Computed values

Formula & Space group & System & expt. & Theory & Remark & Result \\
\hline
TlSe-type In$_{0.5}$Ga$_{0.5}$Se & - & - & - & DFT-HSE06 & - & calculated band gap 0.00 eV \\
YAg7Al5 & C2 & neutral Ag-on-Al antisite (site 2 of 3), 26-atom cell, from the pure elements & - & DFT-HSE06 & doubtful: it includes the strain energy of another functional's geometry & defect formation energy 0.38 eV \\
InSb$_{2}$O$_{4}$Cl & P4/mmm, #123 & - & - & DFT-HSE06 & - & onset of strong absorption (10 per μm) 4.127 eV; reflectance at 589 nm 16.56 %; refractive index at 589 nm 2.372; extinction coefficient at 589 nm 0.000; refractive index at 193 nm 2.896; extinction coefficient at 193 nm 1.666 \\
LaFeO3 & R-3c & (11-20) surface, 8.2 Å film & - & HISS & - & largest spin moment on one atom 4.032 μB \\
Ca$_{4}$IrO$_{6}$ & R$\bar{3}$c, #167 & $\mathrm{Ag_{Ca}}$ (8-fold site), 1 in every 16 substituted & - & DFT-HSE06 & - & calculated widest gap near the Fermi level 2.109 eV; calculated gap between filled and empty levels 0.066 eV; net spin moment of the cell 5 μB; largest spin moment on one atom 0.761 μB \\
Ti5Co & P63/mmc & (10-10) surface, 4.7 Å film & - & BEEF-vdW & - & density of states within about 0.2 eV of the Fermi level 1.688 states/eV per atom \\
PtNi$_{2}$(100) surface & C2/m, #12 & slab thickness = 7.7 Å & - & DFT-HSE06 & doubtful: the cells may be in different spin or electronic states, so their differences needn't come from the stated change & density of states within about 0.2 eV of the Fermi level 0.232 states/eV per atom; spin polarisation near the Fermi level -15.06 %; largest spin moment on one atom 1.269 μB \\
AgCu$_{6}$ & R$\bar{3}$, #148 & $\mathrm{Pt_{Ag}}$, 1 in every 4 substituted & - & DFT-PBEsol & - & substitution energy -0.83 eV \\
SnSO & Imma & - & - & DFT-PBEsol & - & bulk modulus 63 GPa \\
Mn$_{8}$Co & I4/mmm, #139 & - & - & PET-OMat-S (machine-learned potential) & not the ground state; without LO-TO splitting & top optical phonon 259 cm-1 \\
Ti$_{5}$C$_{4}$O(001) surface & Immm, #71 & slab thickness = 22.8 Å & - & r2SCAN+rVV10 & - & surface energy 3.88 J/m2 \\
stannite Cu$_{2}$HgSnS$_{4}$ & - & - & optical gap = 0.9 eV (at an unstated temperature) & HSE12 & - & calculated band gap 1.07 eV \\
L12 Pt$_{3}$Al & - & $\mathrm{Ti_{Pt}}$, dopant: Ti, 8.33% & - & DFT-PBEsol & - & density of states within about 0.4 eV of the Fermi level 0.386 states/eV per atom \\
Sc$_{2}$SbSe(001) surface & Pmmn, #59 & slab thickness = 6.9 Å & - & DFT-PBEsol & - & surface energy 1.05 J/m2 \\
Ta$_{2}$VN$_{3}$ & P$\bar{6}$m2, #187 & neutral $\mathrm{Va_{V}}$, 24-atom supercell, elemental reference states & - & DFT-r2SCAN & - & defect formation energy 4.30 eV \\
Ba2Se3 & I41md & (110) surface, 10.7 Å film & - & DFT-r2SCAN & - & electron affinity 3.52 eV \\
Ca$_{2}$FePbO$_{6}$ & P2$_{1}$/c, #14 & $\mathrm{Li_{Ca}}$, 1 in every 8 substituted & - & DFT-PBEsol & not the ground state; doubtful: the moment doesn't fit the electron count, so bands are partly filled on this k-mesh & density of states within about 0.4 eV of the Fermi level 0.321 states/eV per atom; spin polarisation near the Fermi level -55.57 %; net spin moment of the cell 10.01 μB; largest spin moment on one atom 2.071 μB \\
LaRu & P6$_{3}$/mmc, #194 & neutral $\mathrm{O_{i}}$, cell size N$_{atoms}$ = 32 & - & DFT-PBEsol & doubtful & density of states within about 0.4 eV of the Fermi level 0.583 states/eV per atom \\
In$_{2}$MnTeO$_{8}$(100) surface & Cmmm, #65 & slab thickness = 9.9 Å & - & GAM & - & calculated band gap 0.00 eV \\
TiNi7 & Fm-3m & Mn substituting for Ti, 1 in 4 & - & DFT-PBEsol & - & substitution energy 1.35 eV \\
KCaBrI$_{2}$(100) surface & P2$_{1}$/m, #11 & slab thickness = 17.5 Å & - & DFT-r2SCAN & - & mean distance to the nearest neighbour 3.020 Å; distance between the film's outermost nuclei 16.20 Å; shortest distance between two atoms 2.765 Å \\
HgCrF$_{6}$ & R$\bar{3}$, #148 & neutral $\mathrm{Ar_{i}}$, 32-atom supercell, elemental reference states & - & r2SCAN+rVV10 & - & defect formation energy 1.37 eV \\
YNiSiN(100) surface & P4/nmm, #129 & slab thickness = 5.4 Å & - & DFT-PBEsol & - & surface energy 1.89 J/m2 \\
ordered RhAs$_{0.5}$Sb$_{0.5}$(001) surface & P2$_{1}$/c, #14 & slab thickness = 5.8 Å & - & r2SCAN+SOC & doubtful: it includes the strain energy of another functional's geometry & surface energy 1.50 J/m2 \\